Ni₂PtTiSi₄ (#6)
functional: SCAN
mean density of states in a window of roughly ±0.2 eV centred on E_F: 0.417 states/eV per atom

alpha-GaPO₄ (#152)
functional: GGA-PBE
energy relative to the C2221 phase: 5.23 meV atom⁻¹

Gd2V2Cr2P5 (Ibam)
functional: PBE+U
unit-cell edge length a: 7.663 Å
lattice constant b: 16.28 Å
cell parameter along the c axis: 5.418 Å

HfZrSeS3O2, sheet, +2% biaxial strain in its plane
functional: GLLB-SC
hole effective mass (harmonic mean over directions): 0.526 m₀

ordered Mg₀.₅Hg₀.₅Se₀.₅Te₀.₅ (#160), -1.5% uniaxial strain along [1-100]
functional: WC
remark: doubtful: the gap is so narrow that the bands may be crossed or inverted
calculated direct band gap: 0.144 eV

MoSSe (#156)
functional: PBE+D3(BJ)
V/N: 18.5 Å3/atom

BiRuO3 (R3c)
functional: GGA-PBE
remark: without LO-TO splitting
highest-frequency Γ mode without LO–TO splitting: 520 1/cm

ordered Sr₀.₅Ca₀.₅ZrO₃ (#225)
functional: SCAN
V/N: 14.1 Å3/atom

wurtzite ZnS (P63mc), -3% uniaxial strain along [11-20], other dimensions held
functional: GGA-PBEsol
⟨d_NN⟩: 2.295 Å
shortest S nearest-neighbour distance: 2.295 Å
maximum first-shell S–neighbour separation r_max: 2.304 Å

A-type Y2O3 (P-3m1)
functional: LAK
V/N: 13.9 Å3/atom
observed: Y2O3 (Ia-3): volume = 14.87 Å³/atom (diffraction)

tetragonal WO₃ (#130)
functional: r²SCAN
calculated electronic band gap: 1.53 eV
observed: WO3 (P21/c): band gap = 2.7 eV (n-type)

NbZr₅ (#25)
functional: GGA-PBE
mean density of states in a window of roughly ±0.2 eV centred on E_F: 1.134 states/eV per atom

In3Ga3S2Se4, sheet
functional: GGA-PBEsol
formation energy per atom: -0.53 eV per atom

ordered W₀.₅Mo₀.₅S₂ (#187)
functional: rev-vdW-DF2
density: 6.291 g/cm^3
⟨d_NN⟩: 2.413 Å
unit-cell edge length a: 3.170 Å
cell parameter along the c axis: 12.38 Å
average distance from the S site to its 3 nearest neighbors: 2.413 Å

Co₆WNb (#187), +2.4% biaxial strain in the (0001) plane
functional: GGA-PBEsol
mean density of states in a window of roughly ±0.2 eV centred on E_F: 0.993 states/eV per atom
total energy per atom referenced to zero strain: 21.28 meV atom⁻¹
average in-plane stress (tensile positive): 12.25 GPa

AgSrOF (#129)
functional: revPBE
calculated electronic band gap: 0.43 eV

CoFe₂Mn (#187)
functional: MACE-MPA-0 (machine-learned potential)
remark: without LO-TO splitting
highest-frequency Γ mode without LO–TO splitting: 214 1/cm

HfMoS4 (Cm)
functional: optB88-vdW
calculated electronic band gap: 0.00 eV

cubic Na₃SbSe₄, -2.4% biaxial strain in the (001) plane
functional: GGA-PBE
softest optical mode frequency at q = 0 (negative if unstable): 55.43 1/cm

VNbO₅ (#8), at 16 GPa
functional: GGA-PBEsol
electron effective mass m*: 1.00 m₀

fluorite-type CoSi₂ (#225), at 3 GPa
functional: PET-OMat-S (machine-learned potential)
V/N: 12.6 Å3/atom
observed: CoSi2 (Fm-3m) at ambient pressure: volume = 12.87 Å³/atom (diffraction)

GeSi2O6 (C2), -2.4% biaxial strain in the (001) plane
functional: GLLB-SC
calculated electronic band gap: 8.14 eV

NbW3Te8 (P-6m2)
functional: rev-vdW-DF2
density: 8.872 g/cm^3
⟨d_NN⟩: 2.760 Å
unit-cell edge length a: 3.580 Å
cell parameter along the c axis: 28.08 Å
average distance from the Te site to its 3 nearest neighbors: 2.760 Å

B₂NP (#160), +2% biaxial strain in the (0001) plane, other dimensions held
functional: GFN1-xTB (tight binding)
softest optical mode frequency at q = 0 (negative if unstable): 282.0 1/cm

W₄Ta₂CN₅ (#156)
functional: r²SCAN
V/N: 10.4 Å3/atom

ordered NbS₁.₅Se₀.₅ (#156)
functional: PBE+D3(BJ)
V/N: 19.3 Å3/atom

NaBeSb (P63/mmc), -0.8% biaxial strain in the (0001) plane
functional: r²SCAN
remark: without LO-TO splitting
highest-frequency Γ mode without LO–TO splitting: 550 1/cm

YPb3 (Pm-3m)
functional: GGA-PBE
remark: doubtful
mean density of states in a window of roughly ±0.2 eV centred on E_F: 0.621 states/eV per atom
mean Fermi velocity ⟨v_F⟩: 6.198 10⁵ m/s

PdAuSn6Bi2 (P2), +2.4% biaxial strain in the (100) plane
functional: GGA-PBEsol
unit-cell edge length a: 6.493 Å
lattice constant b: 6.715 Å
cell parameter along the c axis: 6.846 Å
density: 9.225 g/cm^3
⟨d_NN⟩: 2.838 Å
shortest Pd nearest-neighbour distance: 2.788 Å

MnCo6Pt (P4/mmm)
functional: PBE+rVV10L
mean density of states in a window of roughly ±0.2 eV centred on E_F: 1.576 states/eV per atom
spin polarization around the Fermi energy: -21.92 %
highest spin magnetic moment among all atomic sites: 1.644 Bohr magnetons

Na2Ti2Sb2O (I4/mmm), -1.2% biaxial strain in the (001) plane
functional: GGA-PBE
V/N: 20.5 Å3/atom
observed: unstrained Na2Ti2Sb2O (I4/mmm): volume = 20.40 Å³/atom (diffraction)

CdF₂, ultrathin sheet
functional: GGA-PBEsol
hole effective mass (harmonic mean over directions): 1.665 m₀